At the r²SCAN level, Ir2MgSc2Sb2 (space group No. 122) shows a volume of 19 Å³/atom. At the r²SCAN+rVV10 level, Ag3Eu6TlTe14 (space group No. 193) shows a volume of 31 Å³/atom. At the r²SCAN level, Nb2TaNa3O6 (space group No. 187) shows a volume of 11 Å³/atom. At the PBEsol level, In4S5 (space group No. 164) shows a volume of 22 Å³/atom. According to PBEsol, AuY4N3 (space group No. 166) has a volume of 17 Å³/atom. At the r²SCANh level, Al4Mg7BaTe14 (space group No. 8) shows a volume of 34 Å³/atom. According to r²SCAN, Li11O6 (space group No. 194) has a volume of 8 Å³/atom. At the r²SCAN level, Si15As11 (space group No. 10) shows a volume of 26 Å³/atom. At the r²SCAN level, Si3Se5S (space group No. 84) shows a volume of 40 Å³/atom. At the r²SCAN+rVV10 level, CsB3Se5 (space group No. 4) shows a volume of 26 Å³/atom. At the r²SCAN+U level, TaFe3Sb2O12 (space group No. 65) shows a volume of 11 Å³/atom. Measurements on PbHfO3 (Pbam) find a volume of 14.10 Å³/atom (100 K, diffraction). According to r²SCAN, lead hafnate (PbHfO3) (space group No. 87) has a volume of 17 Å³/atom.